Computed values

Crystal, Symmetry, Functional, Calculated band gap [eV], expt.
Lu6PtI10 (lutetium platinum iodide), P-1, HSE06, 1.4, -
MgCrMoO4, C2, r2SCAN, 1.4, -
ordered MgSe0.5S0.5, Pmmn, evGW0, 4.7, -
Sc-Al compound ScAl, R-3m, r2SCAN, 0.0, -
AcZrO2N, Pna21, DD-RSH-CAM with spin-orbit coupling, 3.7, -
epsilon-indium monoselenide, P-6m2, HSE06, 1.0, "band gap = 1.31 eV (4 K, near-band-edge photoluminescence peak)"
TlBiSi2O6, C2/c, HSE06, 4.2, -
lanthanum oxide (La2O3), P63mc, HSE06, 5.2, La2O3 (P-3m1): band gap = 6.0 eV (approximate)
Zn3Al2Sn3N8 (zinc aluminum tin nitride), Pc, DD-RSH-CAM with spin-orbit coupling, 2.3, -
Ba-Mg-Bi compound BaMg2Bi2, R-3m, HSE06+D3, 0.0, -
Cu2HgSnSeS3, Cm, HSE06, 0.6, -
Li2MgSnSe4 (lithium magnesium tin selenide), P21, r2SCAN+rVV10, 2.2, Li2MgSnSe4 (orthorhombic): band gap = 2.62 eV